Computed values

formula; space group; case; method; remark; result; experiment
InAlAsBi; #156; Ga_Al, 1 out of 9; PBE; -; "unit cell dimension a 4.455 Å; unit-cell parameter c 7.308 Å; ⟨dNN⟩ (dopant site, 4-fold coordination) 2.694 Å; relative variation of the volume per atom 0.045 %"; -
Ti2GeSi3; P2; Bi substituting for Ge (site 1 of 2), 1 in 6; r2SCAN; -; "unit cell dimension a 4.875 Å; lattice constant b 8.415 Å; unit-cell parameter c 4.955 Å; ⟨dNN⟩ (dopant site, 10-fold coordination) 2.822 Å; relative variation of the volume per atom 2.400 %"; -
ordered WS1.5Se0.5; #156; Cl_Se, 1 out of 4; rev-vdW-DF2; -; "unit cell dimension a 3.185 Å; unit-cell parameter c 12.62 Å; ⟨dNN⟩ (dopant site, 3-fold coordination) 2.519 Å; relative variation of the volume per atom -0.673 %"; -
ZnSnO3; C2/m; -; PBE; -; "unit cell dimension a 13.04 Å; lattice constant b 3.276 Å; unit-cell parameter c 6.174 Å; density ρ 6.026 g/cc; mean distance to the closest neighbouring atom 1.988 Å; β (conventional cell) 104.2 deg"; -
Pd3Ni4Ge4Si; #42; In_Pd (site 1 of 2), 1 out of 6; r2SCAN; -; "unit cell dimension a 7.621 Å; lattice constant b 7.607 Å; unit-cell parameter c 11.75 Å; ⟨dNN⟩ (dopant site, 9-fold coordination) 2.722 Å; relative variation of the volume per atom 3.338 %"; -
rutile iridium oxide; -; -; PBE; -; "unit cell dimension a 4.537 Å; unit-cell parameter c 3.183 Å"; a = 4.48, c = 3.14 Å (tetragonal)
wurtzite magnesium oxide; #186; Al_Mg, 1 out of 18; PBEsol; -; "unit cell dimension a 3.290 Å; unit-cell parameter c 5.076 Å; ⟨dNN⟩ (dopant site, 4-fold coordination) 1.812 Å; relative variation of the volume per atom 0.561 %"; -
AlB2-type molybdenum diboride; -; -; r2SCAN; -; "unit cell dimension a 3.017 Å; unit-cell parameter c 3.324 Å; density ρ 7.451 g/cc; mean distance to the closest neighbouring atom 1.964 Å; shortest interatomic distance 1.742 Å"; a = 3.039, c = 3.055 Å (diffraction), density = 7.78 g/cm³ (hexagonal, theoretical density)
Ru4IrCu3Al6; Amm2; Ga substituting for Al (site 3 of 6), 16.7% Ga; r2SCAN; -; "unit cell dimension a 3.020 Å; lattice constant b 4.126 Å; unit-cell parameter c 29.58 Å; ⟨dNN⟩ (dopant site, 14-fold coordination) 2.762 Å; relative variation of the volume per atom 0.277 %"; -
NaMnSb; #129; -; PBEsol; -; "unit cell dimension a 4.310 Å; unit-cell parameter c 7.396 Å"; a = 4.447 Å (powder, 24 K, neutron diffraction)
WCuAl4; Cmme; Li substituting for Cu, 1 in 6; PBEsol; -; "unit cell dimension a 5.263 Å; lattice constant b 8.784 Å; unit-cell parameter c 8.599 Å; ⟨dNN⟩ (dopant site, 10-fold coordination) 2.598 Å; relative variation of the volume per atom 0.718 %"; -
rock salt tantalum carbide; -; Mn_Ta, 1 out of 16; PBEsol; -; "unit cell dimension a 4.428 Å; ⟨dNN⟩ (dopant site, 6-fold coordination) 2.170 Å; relative variation of the volume per atom -1.016 %"; -
lanthanum copper oxyselenide; #129; Ti_La, 1 out of 8; PBEsol; -; "unit cell dimension a 3.972 Å; unit-cell parameter c 8.688 Å; ⟨dNN⟩ (dopant site, 4-fold coordination) 1.950 Å; relative variation of the volume per atom -1.716 %"; -
ordered W0.6Mo0.4; #12; -; PBE; -; "unit cell dimension a 13.09 Å; lattice constant b 4.486 Å; unit-cell parameter c 2.747 Å; density ρ 15.45 g/cc; mean distance to the closest neighbouring atom 2.746 Å; β (conventional cell) 97.97 deg"; -
chromium(II) bromide; #12; -; PBE+D3(BJ); not the ground state; "unit cell dimension a 7.058 Å; lattice constant b 3.621 Å; unit-cell parameter c 6.157 Å; density ρ 4.486 g/cc; mean distance to the closest neighbouring atom 2.527 Å; β (conventional cell) 94.83 deg"; a = 7.099 Å (monoclinic ribbon-chain layered, distorted CdI2-type, single crystal, 100 K, single-crystal XRD, on the paper's own axes), density = 4.236 g/cm³ (monoclinic, 298 K)
ordered Ga0.5Al1.5O3; #146; Si_Al (site 2 of 3), 1 out of 12; PBEsol; -; "unit cell dimension a 4.851 Å; unit-cell parameter c 13.16 Å; ⟨dNN⟩ (dopant site, 6-fold coordination) 1.828 Å; relative variation of the volume per atom 1.096 %"; -